First-principles data

SiH [R-3m, rhombohedral] by r2SCAN+D3(BJ) → volume 16 Å³/atom; vs experiment: SiH (P-3m1): volume 17.15 Å³/atom (diffraction)
RhNaCs2F6 [Fm-3m, cubic], (001)-plane biaxial strain: +1.5% by GGA-PBEsol → volume 17 Å³/atom
γ-H4NBr, under uniaxial strain of +1.5% in the [100] direction, other dimensions fixed by PET-OMAD-S+D3(BJ) (machine-learned potential) → lowest optical phonon at the zone centre (negative if imaginary) 65.83 cm⁻¹
NiRhFe [I4mm, tetragonal] by PBEsol+DMFT → largest lasting moment of a d shell in the paramagnet 2.127 μB, largest instantaneous moment of a d shell 2.563 μB